Simulation summary

crystal, symmetry, system, method, result, observed
ZrW2, Fd-3m, -, r2SCAN meta-GGA, bulk modulus 222 GPa, -
AgVO3, Pbcm, -, DFT (PBE), net magnetic moment 0.00 μB/atom, -
Zr3O, P6322, -, r2SCAN meta-GGA, net magnetic moment 0.00 μB/atom, -
Li4ScMgBi3, R3m, -, r2SCAN+rVV10, volume 22.4 Å³/atom, -
RbLuMnSe3, Cmcm, -, r2SCAN+rVV10, net magnetic moment 0.00 μB/atom, -
Zr3Ni3Bi4, I-43d, spin-unpolarized, DFT (PBE), volume 20.6 Å³/atom, -
SbAsClF7, P-1, -, r2SCAN+D4, formation energy -2.18 eV/atom, -
Rb2CuF6, I4/mmm, -, DFT (PBE), largest atomic moment 0.45 μB; magnetisation 0.07 T; lead of parallel spins over the best other order 1 meV per magnetic atom, -
Sr2LuTaO6, R-3, -, HSE06 hybrid DFT, theoretical least direct gap 5.48 eV; density 7.53 g/cm³; energy above competing phases 8 meV/atom, -
Na2Mn2MoN4, I-42m, -, r2SCAN meta-GGA, net magnetic moment 0.00 μB/atom, -
Cs2RbScAs2O6, P-3m1, -, r2SCAN meta-GGA, formation energy -2.08 eV/atom, -
cubic NaClO3, -, -, DFT (PBE), density 2.34 g/cm³; cohesive energy 3.04 eV/atom, "density 2.49 g/cm³ (single crystal, 293 K)"
KLaNb2O7, Amm2, -, r2SCAN meta-GGA, theoretical band gap 2.04 eV, -
InTcO4, I41/a, -, r2SCAN meta-GGA, density 4.71 g/cm³; energy above competing phases 290 meV/atom; cohesive energy 4.73 eV/atom, -
TlOCl, Pmmn, -, r2SCAN meta-GGA, electronic permittivity by r2SCAN 4.72, -
CrCl2, Pnnm, -, r2SCAN+U+rVV10, spin polarisation of a current along its best direction 0.0 %; largest altermagnetic splitting 0.00 eV; mean altermagnetic splitting 0.000 eV; lead of the best altermagnetic order over the best other -10.5 meV per magnetic atom, -
inverse perovskite Sm3InN, -, -, DFT (PBEsol), "energy to lift an f electron into the empty bands, in the Hubbard-I limit 5.4 eV", -
MnO(OH), Pna21, -, r2SCAN+rVV10, largest atomic moment 3.36 μB; magnetisation 1.44 T; lead of parallel spins over the best other order 4 meV per magnetic atom, -
vacancy-ordered double perovskite Rb2PdBr6, -, -, r2SCAN meta-GGA, electronic permittivity by r2SCAN 4.96, -
Ac2CoMnO6, C2/m, -, PBE+U, volume 12.7 Å³/atom, -
MgCuSn, Pnma, -, r2SCAN meta-GGA, volume 18.9 Å³/atom, MgCuSn (F-43m): volume 20.09 Å³/atom (diffraction)
YCuMn2O6, Pmn21, -, r2SCAN meta-GGA, net magnetic moment 0.60 μB/atom, -
CrCl3, P63/mcm, -, r2SCAN+U, net magnetic moment 0.00 μB/atom, "CrCl3 (rhombohedral low-temperature phase, R-3): saturation moment per atom 0.75 μB (in a saturating field, 2 K, magnetization)"
BeNi2F9, P1, element: Ni, r2SCAN+U+V (U and V by linear response), largest moment of an atom by r2SCAN+U+V 2.28 μB, -